## aluminum tantalate (AlTaO4) (P-42_1m), at the lattice parameters of AlVO4
HSE06 hybrid DFT results
calculated band-gap energy: 5.26 eV

## cubic Laves phase LuAl2, at the lattice parameters of ScAl2
DFT (PBE) results
mean distance to the closest neighbouring atom: 2.837 Å
average Lu-site bond length (16 nearest neighbors): 3.180 Å

## SrAg2Sn2 intermetallic (I4/mmm)
PET-OMAD-S (machine-learned potential) results
formation energy: -0.39 eV/atom

## tetragonal BaCu2S2, +2% axial strain along [100] at fixed cross-section
DFT (PBEsol) results
total energy per atom referenced to zero strain: 3.074 meV per atom
applied uniaxial stress (σ > 0 for tension): 2.809 GPa

## calcium zirconium tin oxide (Ca3ZrSn2O9) (Cmmm)
r2SCAN+rVV10 results
remark: doubtful
harmonic mean of the directional hole effective masses: 1.199 m₀

## tantalum tungsten molybdenum phosphide (TaWMo2P4) (Amm2), (001) biaxial strain, ε = -1%
PET-OMat-S (machine-learned potential) results
cell volume per atom: 14.7 Å^3/atom

## CsCl-type MgPd (Pm-3m)
SCAN results
mean density of states in a window of roughly ±0.2 eV centred on EF: 0.434 states/eV per atom

## scandium indium gallium oxide (Sc2InGaO6) (P-3m1)
GW (G0W0@PBEsol) results
calculated band-gap energy: 3.22 eV

## NbW2CN2 (P3m1), at 8 GPa
LAK results
mean density of states in a window of roughly ±0.4 eV centred on EF: 0.497 states/eV per atom

## rhombohedral molybdenum disulfide, (0001) biaxial strain, ε = -1.5%
GFN1-xTB (tight binding) results
remark: doubtful: it relaxed to a cell whose proportions differ from the given one's by over 8%; without LO-TO splitting
highest-frequency Γ mode without LO–TO splitting: 412 cm^-1
experimental value: unstrained MoS2 (P63/mmc): highest zone-centre phonon = 470 cm⁻¹ (300 K, infrared reflectivity)

## yttrium vanadium fluoride (YV2F11) (I4/mcm)
PBE+U results
unit-cell edge length a: 8.642 Å
length of lattice vector c: 10.30 Å

## palladium(II) selenide (PdSe) (P4_2/m), ε_[110] = -1.2%, uniaxial
CHGNet 0.3.0 (machine-learned potential) results
cell volume per atom: 20.6 Å^3/atom
experimental value: unstrained PdSe (P42/mbc): volume = 19.50 Å³/atom (153 K, diffraction)

## hafnium chromium nitride (HfCrN2) (P3m1), at the lattice parameters of HfWN2
DFT (PBEsol) results
magnetization M: 0.59 μB per atom

## titanium vanadium oxide (TiVO4) (Imm2)
DFT (PBE) results
mean density of states in a window of roughly ±0.2 eV centred on EF: 0.442 states/eV per atom
maximum spin magnetic moment on a single atom: 0.775 μ_B
relative energy vs. the C2/c polymorph: 0.98 meV per atom

## HfZrNb2S8 (P2/m)
DFT (PBE) results
mean density of states in a window of roughly ±0.4 eV centred on EF: 0.665 states/eV per atom

## zirconium titanium sulfide (ZrTi2S6), two-dimensional (2D) nanosheet
DFT (PBEsol) results
remark: doubtful: the gap is so narrow that the bands may be inverted
CBM effective mass: 0.48 m₀